With HSE, we obtain for bismuth bromide (No. 14) a computed direct gap E_g^dir of 3.46 eV.
With HSE, we obtain for AgCu3S2 (P21) a computed energy gap of 0.6 eV.
Calculations on intermetallic Sm3Tl5 (No. 63) with r²SCAN (remark: 4f moments left out) yield a total magnetic moment per atom of 0.0 Bohr magnetons per atom.
Calculations on IrSi (P213) with r²SCAN yield a shear modulus of elasticity of 95.1 GPa and an E of 255 GPa.
With HSE, we obtain for KSiO2(OH) (P21) a computed energy gap of 6.6 eV.
Calculations on Ca4Rh5Si3 (calcium rhodium silicide) (No. 12) with r²SCAN yield a density of 6.13 g cm⁻³, a formation energy ΔE_cp relative to the most competing phases of 131 meV/atom, an E_coh of 4.84 eV/atom and an electronic DOS g(E_F) of 0.45 per eV per atom.
With GGA-PBE, we obtain for Na3BiO3 (sodium bismuth oxide) (No. 148) a V/N of 20 Å^3/atom.
Calculations on WIF2 (No. 63) with r2SCAN+U+rVV10 yield a V/N of 25 Å^3/atom.
Calculations on vanadium borate (No. 182) with GGA-PBE yield a maximum on-site magnetic moment of 1.60 μB, a magnetic polarization J of 0.50 T, a magnitude of the spin polarization at the Fermi level of 100 % and an energy change from FM to the most stable non-FM ordering of 14 meV per magnetic atom. As measured, VBO3 (R-3c) has a net moment of 0.362 μB/atom (from static magnetisation).
With r²SCAN, we obtain for Ca2Au9Zn8 (R-3m) a density of 11.66 g cm⁻³, an E_coh of 2.81 eV/atom and an electronic DOS g(E_F) of 0.30 per eV per atom.
Calculations on Gd2CrS4 (gadolinium chromium sulfide) (No. 122) with GGA-PBE yield a computed direct gap E_g^dir of 0.40 eV.
With r2SCAN+U, we obtain for barium nickel tantalate (No. 164) a formation enthalpy of -3.1 eV/atom.